{"formula": "Y3Mg3CuSn2", "sg": "P-62m", "xc": "r2SCAN", "electronic density of states N(EF) with SO coupling [per eV per atom]": 0.31}
{"formula": "intermetallic NbRuCuSn", "sg": "F-43m, No. 216", "xc": "r2SCAN", "remark": "elastically unstable", "density [g/cc]": 9.88}
{"formula": "MnO6SbV", "sg": "Pbcn, No. 60", "xc": "r2SCAN+U", "avg. Bader charge (Mn) [e]": 1.65, "avg. Bader charge (V) [e]": 2.33, "avg. Bader charge (Sb) [e]": 3.11, "avg. Bader charge (O) [e]": -1.18}
{"formula": "HgFePuO6 (mercury iron plutonium oxide)", "sg": "P-31c, No. 163", "xc": "r2SCAN+U", "conduction-band density-of-states effective mass [m0]": 1.2, "electron effective density of states (Nc) at 300 K [cm^-3]": 3.4e+19, "splitting between the lowest CB and the next like-spin CB [eV]": 0.10, "spin splitting between the conduction band edges [eV]": 0.24, "hole effective mass mp* [m0]": 7.8, "density of states effective mass of holes [m0]": 12}
{"formula": "AcB2O4I", "sg": "P-1", "xc": "r2SCAN", "number of electrons in occupied 2p states per O atom": 4.8, "normalized first moment of the occupied O 2p projected density of states about the VBM [eV]": -5.36, "number of electrons in occupied 5p states per I atom": 5.2, "normalized first moment of the occupied I 5p projected density of states about the VBM [eV]": -1.84}
{"formula": "Al2SnO5", "sg": "Cmcm", "xc": "HSE06", "calculated band gap [eV]": 5.10}
{"formula": "NaSr3FeO6 (sodium strontium iron oxide)", "sg": "R-3c, No. 167", "xc": "r2SCAN+U", "Neel temperature [K]": 14, "mean-field estimate of the ordering temperature [K]": 18, "paramagnetic Curie temperature θp [K]": -6.6, "magnon bandwidth W [meV]": 4.1, "maximum spin wave speed c_max [km/s]": 1.6, "minimum spin-wave velocity [km/s]": 1.2}
{"formula": "FrNiI3", "sg": "P63/mmc", "xc": "r2SCAN+U+rVV10", "paramagnetic Curie temperature θp [K]": -52}
{"formula": "Rb2AuCdO", "sg": "P21/m", "xc": "r2SCAN+rVV10", "formation enthalpy [eV/atom]": -0.72}
{"formula": "intermetallic Y4MgRh5", "sg": "P4/mmm, No. 123", "xc": "r2SCAN", "K0 [GPa]": 118}
{"formula": "Na2Mo2O7 (sodium molybdenum oxide)", "sg": "Cmce, No. 64", "xc": "r2SCAN shifted to the HSE06 gap", "absorption threshold for vertical transitions at α = 1 μm⁻¹ [eV]": 4.58, "calculated absorption onset energy minus bandgap [eV]": 0.00, "absorption threshold for vertical transitions at α = 10 μm⁻¹ [eV]": 4.63, "direct absorption coefficient at 589 nm [per μm]": 0.00, "theoretical maximum power conversion efficiency of a 0.5 μm thick solar cell from direct absorption [%]": 0.0}
{"formula": "intermetallic La5Ag2In", "sg": "I4/mcm, No. 140", "xc": "r2SCAN", "shortest Ag–Ag distance [angstrom]": 3.11, "distance between the nearest lanthanum and silver atoms [angstrom]": 3.22, "distance between the nearest lanthanum and indium atoms [angstrom]": 3.44}
{"formula": "Hf6AgAs2 (hafnium silver arsenide)", "sg": "P-62m, No. 189", "xc": "r2SCAN", "optical dielectric constant (real part, 633 nm)": 1.8, "imaginary part of the relative permittivity at 633 nm": 22}
{"formula": "LaNiIrO6 (lanthanum nickel iridium oxide)", "sg": "P312, No. 149", "xc": "HSE06", "calculated direct band gap [eV]": 1.69}
{"formula": "Na2PaSe3 (sodium protactinium selenide)", "sg": "C2/m, No. 12", "xc": "r2SCAN+rVV10 shifted to the HSE06 gap", "n(0)": 2.23, "clamped-ion dielectric permittivity ε(∞)": 4.99, "n at 589 nm": 2.35, "Δn(λ → ∞)": 0.105, "birefringence Δn at 589 nm": 0.130, "absorption threshold for vertical transitions at α = 1 μm⁻¹ [eV]": 2.32}
{"formula": "Fe3P (iron phosphide)", "sg": "I-4, No. 82", "xc": "r2SCAN", "d(log moment)/d(log volume)": 0.83, "bulk modulus [GPa]": 176, "experiment": "bulk modulus = 159 GPa (tetragonal schreibersite, powder, 300 K, synchrotron X-ray diffraction in diamond anvil cell)"}